Calculated properties

formula & symmetry & functional & result & experiment \\
\hline
Ba$_2$(NO$_3$)(OH)$_3$ & P$\bar{6}$2m & r²SCAN shifted to the HSE06 gap & long-wavelength index of refraction 1.66; electronic dielectric constant 2.76; refractive index n (λ = 589 nm) 1.68; birefringence in the long-wavelength limit 0.096; Δn at 589 nm 0.103; Abbe coefficient 50 & size of the birefringence 0.08 (at 589.6 nm, retardation in a polarizing microscope) \\
CaZnAsCl & R$\bar{3}$m & r²SCAN+rVV10 shifted to the HSE06 gap & long-wavelength index of refraction 2.55; electronic dielectric constant 6.52; refractive index n (λ = 589 nm) 2.81; birefringence in the long-wavelength limit 0.141; Δn at 589 nm 0.264; threshold energy for direct absorption of 1 per micrometer 2.52 eV & - \\